| crystal | space group | system | method | remark | result | lab value |
|---|---|---|---|---|---|---|
| mullite-type Al<sub>4</sub>Bi<sub>2</sub>O<sub>9</sub> | - | substitutional Hg on the Al site (6-fold site), 1 in 8 | HSE06 | doubtful: the run may have ended in a false, metastable or unconverged electronic or spin state | theoretical widest gap near the Fermi level 2.620 eV; theoretical gap between filled and empty levels 0.000 eV; net spin moment of the cell 0.000 μB; largest spin moment on one atom 0.000 μB | - |
| cesium hafnium bromide CsHf<sub>2</sub>Br<sub>9</sub> | No. 13 | - | HSE06 | - | theoretical widest gap near the Fermi level 4.314 eV; theoretical gap between filled and empty levels 4.314 eV | - |
| Ba<sub>3</sub>MgNbO<sub>9</sub>Ta | No. 156 | neutral Ba self-interstitial, 30-atom cell | HSE06 | - | theoretical widest gap near the Fermi level 2.295 eV; theoretical gap between filled and empty levels 0.822 eV | - |
| GeMg<sub>2</sub>O<sub>6</sub>Si | No. 14 | - | DD-RSH-CAM | - | theoretical widest gap near the Fermi level 8.109 eV; theoretical gap between filled and empty levels 8.109 eV | - |
| FeZrBr6 | C2/m | - | HSE06 | doubtful | theoretical widest gap near the Fermi level 3.320 eV | - |
| CdZnIn4O8 | R3m | neutral Zn vacancy, 56-atom cell | DD-r2SCANH | - | theoretical widest gap near the Fermi level 1.809 eV; theoretical gap between filled and empty levels 0.119 eV; net spin moment of the cell 2 μB; largest spin moment on one atom 0.160 μB | - |
| delafossite CuO<sub>2</sub>Sc | No. 166 | - | MS-PBEl | - | theoretical widest gap near the Fermi level 2.396 eV; theoretical gap between filled and empty levels 2.396 eV | optical gap 3.88 eV (3-layer polytype, powder, UV-vis absorption spectra) |
| barium lanthanum tantalum oxide Ba<sub>2</sub>LaTaO<sub>6</sub> | No. 148 | - | HSE06 | - | theoretical widest gap near the Fermi level 5.076 eV; theoretical gap between filled and empty levels 5.076 eV | - |
| ClH<sub>2</sub>La | - | neutral H vacancy (6-fold site) in a sheet, 72-atom cell | HSE12s | - | theoretical widest gap near the Fermi level 1.789 eV; theoretical gap between filled and empty levels 1.167 eV; net spin moment of the cell 1 μB; largest spin moment on one atom 0.051 μB | - |
| NiAs-type BaO | - | - | PBEsol+D3(BJ) | - | theoretical widest gap near the Fermi level 2.306 eV; theoretical gap between filled and empty levels 2.306 eV | BaO (Fm-3m): band gap 4.2 eV (single crystal) |
| rubidium sodium aluminum hydride Rb<sub>2</sub>NaAlH<sub>6</sub> | No. 225 | substitutional Ge on the Al site, 1 in 4 | LDA | - | theoretical widest gap near the Fermi level 1.236 eV; theoretical gap between filled and empty levels 0.000 eV | - |
| titanium iron antimonide Ti<sub>2</sub>Fe<sub>3</sub>Sb<sub>2</sub> | No. 160 | substitutional Bi on the Sb site (13-fold site), 1 in 8 | HSE06 | - | theoretical widest gap near the Fermi level 1.686 eV; theoretical gap between filled and empty levels 1.686 eV | - |
| rutile GeO<sub>2</sub> | - | substitutional H on the O site, 1 in 16 | HSE06 | - | theoretical widest gap near the Fermi level 3.789 eV; theoretical gap between filled and empty levels 0.000 eV | undoped GeO2 (rutile, P42/mnm): band gap 4.68 eV (10 K, optical absorption) |
| BaCu2GeS4 | P3121 | - | DD-RSH-CAM | - | theoretical widest gap near the Fermi level 3.033 eV; theoretical gap between filled and empty levels 3.033 eV | band gap 2.47 eV (powder) |
| Sr2HfPtO6 | C2/m | - | PBE0+SOC | - | theoretical widest gap near the Fermi level 4.285 eV; theoretical gap between filled and empty levels 4.285 eV | - |
| hexagonal perovskite Ba<sub>5</sub>Nb<sub>4</sub>O<sub>15</sub> | - | substitutional Li on the Nb site (3-fold site), 1 in 4 | HSE06 | - | theoretical widest gap near the Fermi level 1.768 eV; theoretical gap between filled and empty levels 0.000 eV; net spin moment of the cell 2 μB; largest spin moment on one atom 0.562 μB | undoped Ba5Nb4O15 (P-3m1): band gap 3.91 eV (powder, diffuse reflectance onset) |
| As<sub>3</sub>Ga<sub>8</sub>P<sub>5</sub> | No. 156 | neutral antisite P on the Ga sublattice (site 3 of 8), 48-atom cell | DD-PBE0 | doubtful | theoretical widest gap near the Fermi level 0.573 eV | - |
| Pb<sub>8</sub>Se<sub>5</sub>Te<sub>3</sub> | No. 166 | substitutional Li on the Pb site (site 2 of 4), 4.17% Li | HSE06 | - | theoretical widest gap near the Fermi level 0.983 eV; theoretical gap between filled and empty levels 0.000 eV | - |
| CrVO4-type InO<sub>4</sub>P | - | substitutional Si on the In site, 1 in 6 | PBEsol | - | theoretical widest gap near the Fermi level 2.364 eV; theoretical gap between filled and empty levels 0.000 eV | undoped InO4P (orthorhombic, Cmcm): band gap 4.5 eV |
| Na<sub>2</sub>PS<sub>4</sub>Tl | No. 121 | neutral antisite P on the Na sublattice, 32-atom cell | HSE06 | - | theoretical widest gap near the Fermi level 2.337 eV; theoretical gap between filled and empty levels 2.337 eV | - |
| As<sub>2</sub>GeRb<sub>2</sub> | No. 72 | - | ωB97X | - | theoretical widest gap near the Fermi level 5.502 eV; theoretical gap between filled and empty levels 5.502 eV | - |
| sodium strontium lanthanum fluoride NaSrLaF<sub>6</sub> | No. 143 | - | evGW0@r2SCAN | - | theoretical widest gap near the Fermi level 12.04 eV; theoretical gap between filled and empty levels 12.04 eV | - |
| Cr<sub>2</sub>H<sub>4</sub>K<sub>2</sub>MgO<sub>10</sub> | No. 2 | - | TM | - | theoretical widest gap near the Fermi level 3.011 eV; theoretical gap between filled and empty levels 3.011 eV | - |
| C<sub>6</sub>Si<sub>5</sub>Sn | No. 25 | - | HSE06 | - | theoretical widest gap near the Fermi level 1.650 eV; theoretical gap between filled and empty levels 1.650 eV | - |